Calculated properties

1. MgZr2O5 [Cmcm], +0.75% biaxial strain in the (001) plane: MACE-MPA-0 (machine-learned potential) volume 14.2 Å³ per atom
2. cesium germanium triiodide [R3m, no. 160]: PBE+D3 volume 43.5 Å³ per atom [observed: volume = 42.79 Å³/atom (293 K, diffraction)]
3. RbLaF4 [R-3m, no. 166], biaxial ε_∥ = -0.8%, (0001) plane: optB88-vdW computed smallest direct gap 6.299 eV
4. magnesium plumbide [P-3m1, no. 164]: EAM (force field) (remark: doubtful: it relaxed to a cell whose proportions differ from the given one's by over 8%) elastic constant C44 12.87 GPa, Poisson's ratio (Hill average) 0.340, longitudinal speed of sound in a polycrystal 3.153 km/s, transverse speed of sound in a polycrystal 1.553 km/s, elastic Debye temperature 176.8 K [observed: Mg2Pb (Fm-3m): Poisson's ratio = 0.21, Debye temperature = 244 K]
5. Li7TaO6 [R3], +0.75% uniaxial strain along [1-100]: HSE06@PBE computed band gap 6.37 eV
6. NbRu4MoC6 [P-6m2], +4.5% uniaxial strain along [0001]: DFT-PBEsol volume 10.2 Å³ per atom
7. ordered W0.5Mo0.5O3, nanosheet, uniaxial strain ε_xx = -1.2%, x ∥ shortest lattice vector: MACE-MPA-0 (machine-learned potential) energy relative to the unstrained cell 1.289 meV/atom, uniaxial stress, positive in tension -1.873 N/m
8. NaTa3O8 [Pmmn, no. 59], under uniaxial strain of -2.4% in the [010] direction: DFT-PBEsol lattice constant a 3.810 Å, lattice constant b 8.554 Å, lattice constant c 10.42 Å, density 6.784 g/cm³, mean distance to the nearest neighbour 1.903 Å, shortest distance from Ta to its first shell of neighbours 1.771 Å
9. WSSe [P3m1, no. 156], under uniaxial strain of -1.5% in the [11-20] direction: GFN1-xTB (tight binding) volume 17.7 Å³ per atom
10. NaAg4Br5 [C2/m, no. 12]: DFT-PBE shortest distance from Ag to its first shell of neighbours 2.890 Å, longest distance from Ag to its first shell of neighbours 2.943 Å
11. ZrTi2VSi4 [Pmm2, no. 25], under 4 GPa: DFT-PBE density of states within about 0.2 eV of the Fermi level 0.563 states/eV per atom
12. MoRuN2 [C2/c]: DFT-PBE β of the conventional cell 90.64 °
13. GaAl2PAs2 [P3m1], -0.5% uniaxial strain along [0001]: GW (G0W0@LDA) computed smallest direct gap 1.982 eV
14. Sr2GaAl2Ge [Pmm2, no. 25]: DFT-PBEsol energy of formation -0.44 eV per atom
15. TaMoN2 [Imm2]: LAK (remark: doubtful: it includes the strain energy of another functional's geometry) energy of formation -0.81 eV per atom
16. CoNi2Cu2 [R-3m, no. 166]: WC density of states within about 0.2 eV of the Fermi level 0.951 states/eV per atom, spin polarisation near the Fermi level -64.09 %, largest spin moment on one atom 1.743 μB
17. cassiterite (tin dioxide), under uniaxial strain of +3% in the [001] direction: DFT (LDA) computed smallest direct gap 0.863 eV [observed: unstrained SnO2 (rutile, P42/mnm): band gap = 3.8 eV (powder, UV-vis-NIR diffuse reflectance)]
18. BiSbSe2Te, nanosheet, +2% in-plane biaxial strain: HSE06@PBE computed band gap 1.20 eV
19. orthorhombic tridymite (silica) [C222_1, no. 20], under uniaxial strain of +1% in the [001] direction: non-SCC DFTB (tight binding) volume 14.1 Å³ per atom [observed: unstrained SiO2 (C2221): volume = 15.08 Å³/atom (diffraction)]
20. SnPbS2 [P4/mmm, no. 123]: DFT-PBE (remark: without LO-TO splitting) top optical phonon 130 cm⁻¹
21. In2VCS [P-6m2]: DFT-HSE06 largest spin moment on one atom 1.475 μB
22. Ag2Cu3InSn2 [Pm, no. 6]: WC (remark: doubtful: it includes the strain energy of another functional's geometry) energy of formation 0.07 eV per atom
23. Fe7Co5Ni2 [P2/m, no. 10]: MACE-MPA-0 (machine-learned potential) (remark: without LO-TO splitting) top optical phonon 257 cm⁻¹
24. cubic perovskite lead hafnate: revTPSS volume 14.1 Å³ per atom [observed: PbHfO3 (Pbam): volume = 14.10 Å³/atom (100 K, diffraction)]
25. L12 Cu3Ag [Pm-3m, no. 221], biaxial ε_∥ = +1%, (001) plane: DFT-PBEsol (remark: doubtful) mean Fermi velocity 8.557 10⁵ m/s
26. MgZnGe2O6 [R3], +2.4% uniaxial strain along [11-20]: HSE06@PBE computed smallest direct gap 4.794 eV
27. BeCaO2 [I-42d, no. 122]: MACE-MPA-0 (machine-learned potential) energy of formation -2.81 eV per atom
28. CaSrSn2O6 [Fm-3m, no. 225]: MACE-MPA-0 (machine-learned potential) energy of formation -2.28 eV per atom
29. TaTiMo2 [P2/m, no. 10]: EAM (force field) volume 16.6 Å³ per atom
30. ordered Cd0.5Hg0.5Se [P3m1, no. 156], biaxial ε_∥ = -4.5%, (11-20) plane: DFT-PBE (remark: doubtful: the gap is so narrow that the bands may be crossed or inverted) computed band gap 0.08 eV
31. Ta2VRu3Si3 [Amm2, no. 38]: optB88-vdW density of states within about 0.2 eV of the Fermi level 0.758 states/eV per atom, spin polarisation near the Fermi level 2.27 %, largest spin moment on one atom 0.332 μB
32. ordered Ta0.75Nb0.25C [I4/mmm, no. 139]: optB88-vdW density of states within about 0.2 eV of the Fermi level 0.320 states/eV per atom